When MnFe2O4 (space group Fd-3m) is calculated with PW91, the calculated band gap is 0.0 eV. Measurements on MnFe2O4 (Fd-3m) find an optical gap of 1.5 eV (nanostructure, 6 nm, diffuse reflectance).
When In6P3Sb2As (space group P31m) is calculated with optB86b-vdW, the calculated band gap is 0.0 eV.
We ran HSE06@PBE on a sheet of ordered In0.5Ga0.5S (space group R3m) (2 layers thick) and found that its calculated band gap is 2.2 eV.
We ran PBE on Ca4AsSbO (space group I4mm) and found that its calculated band gap is 1.1 eV.
We ran optB88-vdW on the GeSi5 (11-20) surface (space group P3m1) (slab thickness 5.9 Å, H-passivated) and found that its calculated band gap is 1.6 eV.
We ran r2SCAN on the SnPb2Si3Ge6 (10-10) surface (space group P31m) (12.4 Å thick film) and found that its calculated band gap is 0.0 eV.
We ran HSE06 on ordered Al0.5In0.5N (space group Cm) and found that its calculated band gap is 2.7 eV. Experiment gives Al0.5In0.5N (alloy, wurtzite, P63mc) an optical gap of 2.56 eV (film, sputtered on sapphire, degenerate n-type 10^20-10^21 cm-3, Burstein-Moss shifted).
We ran revPBE on CaY2Se4 (space group P2/m) and found that its calculated band gap is 1.1 eV.
When a sheet of ordered WSe1.5S0.5 (space group Cm) (2 layers thick) is calculated with HSE06@PBE, the calculated band gap is 1.7 eV.
We ran HSE06@PBE on ZnF2 (space group Fm-3m) and found that its calculated band gap is 5.8 eV. In experiments on ZnF2 (P42/mnm), the band gap is 7.0 eV.
When a sheet of Janus PtSSe (2 layers thick) is calculated with PBE, the calculated band gap is 0.4 eV.
When the TlBiSeTe (11-20) surface (space group R3m) (4.4 Å thick film) is calculated with PBE0@PBE, the calculated band gap is 2.5 eV.
We ran HSEsol on m-HfO2 and found that its calculated band gap is 5.5 eV. In experiments on it, the band gap is 5.7 eV (monoclinic).
We ran PW91 on the (110) surface of CrZrN2 (space group P4/mmm) (8.8 Å film) and found that its calculated band gap is 0.0 eV.
We ran HSE06@PBE on Al4TeSeS2 (space group Pm) and found that its calculated band gap is 2.3 eV.
We ran HSEsol on YSc7In4N12 (space group I4mm) and found that its calculated band gap is 1.3 eV.
When KNa2SbS4 (space group I-42m) is calculated with HSE06@PBE, the calculated band gap is 3.1 eV.
When BaCaZr2O6 (space group Imm2) is calculated with PBEsol, the calculated band gap is 3.7 eV.
We ran r2SCAN on CoNi2Fe (space group P4/mmm) and found that its calculated band gap is 0.0 eV.
When a sheet of ordered Bi2Se0.5S2.5 (space group Pm) (1-layer) is calculated with revPBE+D3, the calculated band gap is 1.1 eV.
When the Y2Sc2Si3 (11-20) surface (space group P-6m2) (4.7 Å thick film) is calculated with PBE (remark: doubtful: the gap is so narrow that the bands may be crossed or inverted), the calculated band gap is 0.1 eV.
When TaS2 (space group R-3m) is calculated with PBE+D3(BJ), the calculated band gap is 0.0 eV.
When HfSiS (space group P4/nmm) is calculated with r2SCAN (remark: doubtful: so small a gap may close between the k-points), the calculated band gap is 0.0 eV. Measurements on HfSiS (P4/nmm) find a band gap of 0 eV (PbFCl-type tetragonal, metallic, no gap).
When alpha-quartz GeO2 (space group P3_121) is calculated with HSE06@PBE, the calculated band gap is 4.9 eV. In the lab, it shows a band gap of 6.6 eV (hexagonal, quartz type).
When the MoAs (11-20) surface (space group P6_3/mmc) (8.3 Å thick film) is calculated with LDA, the calculated band gap is 0.0 eV.
We ran WC on the (100) surface of In3NAs2 (space group Imm2) (8.0 Å film) and found that its calculated band gap is 0.8 eV.
We ran HSE06 on WCr2Si6 (space group C222) and found that its calculated band gap is 1.2 eV.
When Ti (space group Cmcm) is calculated with LAK, the calculated band gap is 0.0 eV. As measured, Ti (P63/mmc) has a band gap of 0 eV (a metal, no gap).
When the InGaAlSb3 (100) surface (space group Imm2) (8.9 Å thick film) is calculated with HSE06@PBE, the calculated band gap is 1.2 eV.
When a (11-20) film of TaB2 (slab thickness of about 9 Å) is calculated with PBEsol, the calculated band gap is 0.0 eV.
We ran LDA on GeSb2Se4 (space group R3m) and found that its calculated band gap is 0.2 eV.
We ran HSE03 on Ge3SnSi2N8 (space group R-3m) and found that its calculated band gap is 2.2 eV.